DFT results

According to r²SCAN, CaMnO$_{2}$ (space group Pmmn) (under 2 GPa) has a V/N of 12.1 Å3/atom.

According to r²SCAN+rVV10, Cd2SeTe (space group P4/nmm) (remark: doubtful: two programs disagree under rev-vdW-DF2) has a V/N of 25.4 Å3/atom.

At the SevenNet-0+D3(BJ) (machine-learned potential) level, ordered Ba$_{0.5}$Sr$_{0.5}$ZrO$_{3}$ (space group Amm2) (-2% (100) biaxial strain) shows a V/N of 14.4 Å3/atom.

According to HSE, Al$_{4}$AsGa$_{2}$Sb$_{5}$ (space group P3m1) has a V/N of 28.1 Å3/atom.

According to PET-OMat-S (machine-learned potential), Ni2Pd2Sn3 (space group Amm2) has a V/N of 18.2 Å3/atom.

According to MACE-MPA-0 (machine-learned potential), CuFe3PtNi (space group Pmm2) (at 2.5 GPa) has a V/N of 12.4 Å3/atom.

At the r²SCAN+D3(BJ) level, PtSe$_{3}$TeZr (space group Cm) (under 0.5 GPa) shows a V/N of 24.9 Å3/atom.

At the PET-OMAD-S (machine-learned potential) level, CuLaS$_{3}$Sr (space group Cmcm) (+1.6% strain applied along the [010] axis) shows a V/N of 23.1 Å3/atom.

According to GGA-PBEsol, stannite Cu2HgGeS4 (space group I-42m) (+2% uniaxial strain along [100]) has a V/N of 19.5 Å3/atom. Measurements on unstrained Cu2HgGeS4 (I-42m) find a volume of 19.84 Å³/atom (diffraction).

At the rev-vdW-DF2 level, rhombohedral bismuth(III) selenide (space group R$\bar{3}$m) (+1.5% strain applied along the [1$\bar{1}$00] axis) shows a V/N of 29.1 Å3/atom. As measured, unstrained Bi2Se3 (R-3m) has a volume of 28.38 Å³/atom (diffraction).

According to r²SCAN, BaCuTe2 (space group P4/nmm) (-0.5% biaxial strain in the (001) plane) has a V/N of 30.9 Å3/atom.

According to r²SCAN, La$_{3}$NbO$_{7}$ (space group Cmcm) (+2.4% strain applied along the [010] axis) has a V/N of 15.2 Å3/atom. Experiment gives unstrained La3NbO7 (Cmcm) a volume of 15.01 Å³/atom (diffraction).

At the GGA-PBEsol level, AgInZnGeTe4 (space group I-4) shows a V/N of 32.5 Å3/atom.

According to r²SCAN, Ir2AgZn5 (space group I4/mmm) has a V/N of 14.1 Å3/atom.

At the r²SCAN level, Al$_{4}$CdSb$_{4}$Se (space group R3m) shows a V/N of 29.4 Å3/atom.

At the r²SCAN-L level, MoPt3Cu2 (space group P4/mmm) (-1% biaxial strain in the (001) plane) shows a V/N of 14.2 Å3/atom.

According to r²SCAN, Cu3NbTe4 (space group I-42m) has a V/N of 27.0 Å3/atom.

At the LDA level, manganese(II) telluride (space group P6$_{3}$/mmc) shows a V/N of 21.5 Å3/atom. Measurements on it find a volume of 24.89 Å³/atom (diffraction).

At the PET-MAD-S 1.6 (machine-learned potential) level, CuPbSc (space group P$\bar{6}$2m) (+0.8% (10$\bar{1}$0) biaxial strain) shows a V/N of 20.1 Å3/atom.

At the r²SCAN level, BaLa$_{2}$O$_{6}$Pb (space group R$\bar{3}$) shows a V/N of 17.9 Å3/atom.

At the GGA-PBEsol level, vanadium sesquisulfide (space group R$\bar{3}$c) shows a V/N of 15.1 Å3/atom.

According to r²SCAN, As$_{4}$BGaIn$_{2}$ (space group I$\bar{4}$2m) has a V/N of 22.8 Å3/atom.

At the GGA-PBEsol level, orthorhombic-I hafnia (space group Pbca) shows a V/N of 10.8 Å3/atom. Measurements on HfO2 (Pbca) find a volume of 11.04 Å³/atom (diffraction).

At the r²SCAN level, Fr$_{2}$H$_{4}$Ni (space group I4/mmm) shows a V/N of 24.3 Å3/atom.

According to HSE, O$_{3}$PbZn$_{2}$ (space group Immm) (under 2.5 GPa) has a V/N of 12.4 Å3/atom.

According to PET-OMat-S (machine-learned potential), ordered PbS$_{0.5}$Te$_{0.5}$ (space group C2/m) has a V/N of 31.0 Å3/atom.

According to r²SCAN, In$_{3}$Ru (space group P4$_{2}$/mnm) (+0.75% (110) biaxial strain) has a V/N of 22.8 Å3/atom.

According to r²SCAN, AlYZn (space group P6$_{3}$/mmc) has a V/N of 20.7 Å3/atom.

At the r²SCAN level, CaCuOS (space group P6$_{3}$mc) shows a V/N of 16.5 Å3/atom.

At the SevenNet-0 (machine-learned potential) level, Pd$_{2}$Zn$_{3}$ (space group P$\bar{3}$m1) shows a V/N of 16.6 Å3/atom.

According to vdW-DF-cx, cesium silver indium chloride double perovskite has a V/N of 28.8 Å3/atom. When it is measured, the volume is 28.68 Å³/atom (213 K, diffraction).

At the HSE level, AsLa$_{3}$S$_{3}$ (space group P2$_{1}$/m) shows a V/N of 29.0 Å3/atom.